Simulation summary

Q: What does PBE give for kesterite Ag2ZnSiSe4 (+1% uniaxial strain along [100])?
A: The E_strained − E_unstrained is 0.259 meV atom⁻¹ and the tension-positive uniaxial stress is 0.346 GPa.

Q: What does PBEsol give for TiCoCu2 in Pmmm (+1.5% uniaxial strain along [100])?
A: The theoretical electronic band gap is 0.0 eV.

Task: estimate the HSE06 result for ScMg2Se3F in P-6m2.
Answer: theoretical electronic band gap 2.6 eV

Task: estimate the WC result for LaBiAl2O6 in R32 (+3.38% shear strain between [1-100] and [0001]) (remark: doubtful: the cells may differ in a second way, such as a distortion that only some of them made, so their differences needn't come from the stated change).
Answer: harmonic average of the effective mass of holes over crystal directions 1.276 m0, E_strained − E_unstrained 3.413 meV atom⁻¹ and shear stress component 3.287 GPa

Task: estimate the PBE result for NaCuO in I4/mmm (-3% uniaxial strain along [100]).
Answer: E_strained − E_unstrained 3.008 meV atom⁻¹ and tension-positive uniaxial stress -1.973 GPa

Q: What does HSE06@PBE give for BiF5 in I4/m?
A: The theoretical Eg^dir is 4.240 eV.

Q: What does LDA give for ordered PbTi0.5Hf0.5O3 in Pmm2 (remark: doubtful)?
A: The harmonic average of the effective mass of holes over crystal directions is 0.487 m0.

Q: What does PBE+D3(BJ) give for HfZr2TaSe8 in P2/m?
A: The length of lattice vector a is 6.326 Å, the b is 3.644 Å, the cell length c is 12.12 Å, the D_calc is 6.978 g/cm³, the ⟨dNN⟩ is 2.648 Å and the lattice angle β of the conventional cell is 90.04 deg.

Task: estimate the PBE result for RuNiSi4 in P4/mmm (+3% biaxial strain in the (110) plane).
Answer: electronic density of states near the Fermi level (within about 0.2 eV) 0.357 states/eV per atom, E_strained − E_unstrained 12.66 meV atom⁻¹ and mean in-plane normal stress in the tension-positive convention 4.834 GPa

Q: What does LDA give for fluorite-type SnO2 in Fm-3m?
A: The formation energy from the elements is -1.8 eV per atom.
Experimentally, SnO2 (tetragonal, P42/mnm) has a formation enthalpy of -1.995 eV/atom (298.15 K).

Task: estimate the MACE-MPA-0 (machine-learned potential) result for PbZn4Se5 in Imm2.
Answer: formation energy from the elements -0.6 eV per atom

Task: estimate the PBE result for rhombohedral GeTe (+2.25% biaxial strain in the (0001) plane).
Answer: lattice strain perpendicular to the (0001) planes -2.132 %

Task: estimate the PBE result for Cu3TeS3Cl in R3m (+1.6% biaxial strain in the (0001) plane).
Answer: minimum optical phonon frequency ω_min at the Γ point (imaginary modes negative) 61.50 cm-1

Q: What does r2SCAN give for In2ScGaO6 in P-6m2?
A: The volume is 12 Å^3/atom.

Task: estimate the r2SCAN+D3(BJ) result for ordered In0.75Al0.25P in Cm.
Answer: harmonic average of the effective mass of holes over crystal directions 0.248 m0

Q: What does PBEsol give for ordered In0.5Ga0.5As0.5P0.5 in Pmm2?
A: The volume is 24 Å^3/atom.

Q: What does LAK give for ordered Ga0.2Al0.8P in Imm2 (+0.5% uniaxial strain along [010])?
A: The theoretical electronic band gap is 2.3 eV.

Task: estimate the HSEsol result for ordered Na0.5Li0.5O in P3m1.
Answer: theoretical Eg^dir 3.950 eV

Task: estimate the MACE-MPA-0 (machine-learned potential) result for Mn2ZnTe3 in P-3m1.
Answer: formation energy from the elements -0.2 eV per atom

Task: estimate the MACE-MPA-0 (machine-learned potential) result for Li2Au in I4/mcm.
Answer: formation energy from the elements -0.4 eV per atom

Q: What does r2SCAN0 give for Pb3Ti2SnO9 in Pm (+2.25% biaxial strain in the (001) plane)?
A: The theoretical Eg^dir is 4.497 eV.

Task: estimate the LDA result for a 2D form of As2Se3 (-1.2% uniaxial strain along a shortest lattice vector).
Answer: E_vac − E_CBM 4.4 eV

Task: estimate the PBE result for TiGe in P63/mmc.
Answer: minimum optical phonon frequency ω_min at the Γ point (imaginary modes negative) 100.7 cm-1

Q: What does PBE give for CaGa in Cmcm (remark: doubtful)?
A: The Fermi velocity averaged over the Fermi surface is 5.102 10⁵ m/s.

Q: What does PW91 give for NiAl2 in I4/mmm?
A: The theoretical electronic band gap is 0.0 eV.

Task: estimate the PBE+D3(BJ) result for WSSe in P-3m1 (P-3m1 order with 0% unlike pairs).
Answer: D_calc 8.777 g/cm³, ⟨dNN⟩ 2.473 Å, length of lattice vector a 3.214 Å and cell length c 24.94 Å

Task: estimate the PBE result for La2PbHfO6 in R-3.
Answer: electron effective mass m* 2.13 m0

Q: What does PBEsol give for Al2B2N3As in P3m1?
A: The D_calc is 3.890 g/cm³, the ⟨dNN⟩ is 1.716 Å, the length of lattice vector a is 3.079 Å, the cell length c is 10.01 Å and the ⟨d⟩ from the As site to its 3 NNs is 1.984 Å.

Q: What does PBE+D4 give for CuSe in P42/mmc?
A: The electronic density of states near the Fermi level (within about 0.2 eV) is 0.346 states/eV per atom and the Fermi velocity averaged over the Fermi surface is 7.388 10⁵ m/s.

Task: estimate the PBEsol result for ordered NiGe0.5Si0.5 in Pmm2 (+1.6% uniaxial strain along [001]).
Answer: length of lattice vector a 3.172 Å, b 3.172 Å, cell length c 4.830 Å, D_calc 7.455 g/cm³, ⟨dNN⟩ 2.372 Å and minimum first-shell coordination distance d_min of Ni 2.342 Å

Q: What does MACE-MPA-0+D3(BJ) (machine-learned potential) give for Na4RuIrO6 in C2 (+0.5% uniaxial strain along [100])?
A: The volume is 11 Å^3/atom.

Task: estimate the r2SCAN+D3(BJ) result for 4H-GaSe (+0.5% uniaxial strain along [11-20]).
Answer: length of lattice vector a 3.756 Å, cell length c 32.04 Å, D_calc 5.030 g/cm³, ⟨dNN⟩ 2.443 Å, minimum first-shell coordination distance d_min of Se 2.456 Å and longest Se–X distance (X = first-shell neighbor) 2.460 Å
Experimentally, unstrained GaSe (4-layer polytype, P63mc) has a = 3.755, c = 31.99 Å (crystal structure determination). Experimentally, unstrained GaSe (hexagonal, layered) has a density of 5.03 g/cm³.